ZrNiIr (space group Imma) by PBEsol -> incompressibility 231 GPa
linnaeite (cobalt(II,III) sulfide) by r2SCAN -> incompressibility 107 GPa
Sc3GeSe2 (space group Immm) by r²SCAN+rVV10 -> incompressibility 87 GPa
CsPd₂Sn (space group Pmmn, #59) by r2SCAN -> incompressibility 29 GPa
Hf₃SnC₂ MAX phase by r2SCAN -> incompressibility 170 GPa
AgInTe2 (space group P-4m2) by r²SCAN+rVV10 -> incompressibility 45 GPa [experimental value: AgInTe2 (I-42d): bulk modulus = 34.01 GPa (powder)]
TiTaSe (space group P4/nmm) by r²SCAN+D4 -> incompressibility 66 GPa
Cu₂GeTe₂Se (space group Imm2, #44) by r2SCAN -> incompressibility 59 GPa
GdIr₂Ga₂ (space group P4/nmm, #129) by r2SCAN -> incompressibility 154 GPa
LiMnZn₆ (space group P4/mmm, #123) by r2SCAN -> incompressibility 79 GPa
Tl2Cu2Hf3Se8 (space group C2/m) by r2SCAN -> incompressibility 34 GPa
MgCl6 (space group C2/m) by r²SCAN+rVV10 -> incompressibility 18 GPa
Zr₅Al₃N (space group P6₃/mcm, #193) by PBEsol -> incompressibility 122 GPa
ScTeSe₂ (space group Cmcm, #63) by r²SCAN+D4 -> incompressibility 50 GPa
Y₆RhAg₅ (space group Cmmm, #65) by r2SCAN -> incompressibility 77 GPa
Zr₂MoO₆ (space group P1̄, #2) by r²SCAN+U -> incompressibility 229 GPa
Sc₄Ni₃Ga (space group R3̄m, #166) by r2SCAN -> incompressibility 109 GPa
Ba₂₄FeZr₅O₃₆ (space group P1, #1) by r2SCAN -> incompressibility 79 GPa
Ti₄TlAlC₂ (space group P6̄m2, #187) by r2SCAN -> incompressibility 141 GPa
Zn₄Se₃S (space group P4̄3m, #215) by r2SCAN -> incompressibility 68 GPa
La₂Pd₆B (space group R3̄m, #166) by r2SCAN -> incompressibility 124 GPa
Hf₂Si (dihafnium silicide) (space group I4/mcm, #140) by r²SCAN+rVV10 -> incompressibility 151 GPa
Ga₃AlSb₄ (space group I4̄2m, #121) by r2SCAN -> incompressibility 54 GPa
Au2Sb3 (space group R-3m) by r²SCAN+D4 -> incompressibility 75 GPa
Ta₄BTe₈ (space group Pbam, #55) by r2SCAN -> incompressibility 23 GPa
CaMg₁₂ (space group I4/mmm, #139) by r²SCAN+rVV10 -> incompressibility 37 GPa
SiSeS (space group P2₁/c, #14) by r²SCAN+rVV10 -> incompressibility 19 GPa
Y₂In (space group P6₃/mmc, #194) by PBEsol -> incompressibility 59 GPa
AgHg₂InSe₄ (space group Cm, #8) by r²SCAN+rVV10 -> incompressibility 45 GPa
In₂AlP₃ (space group Cc, #9) by r²SCAN+rVV10 -> incompressibility 77 GPa
HfZr₂Pt₉ (space group P4/mmm, #123) by r2SCAN -> incompressibility 245 GPa
BaPt₂SnBi (space group P2₁/m, #11) by r2SCAN -> incompressibility 85 GPa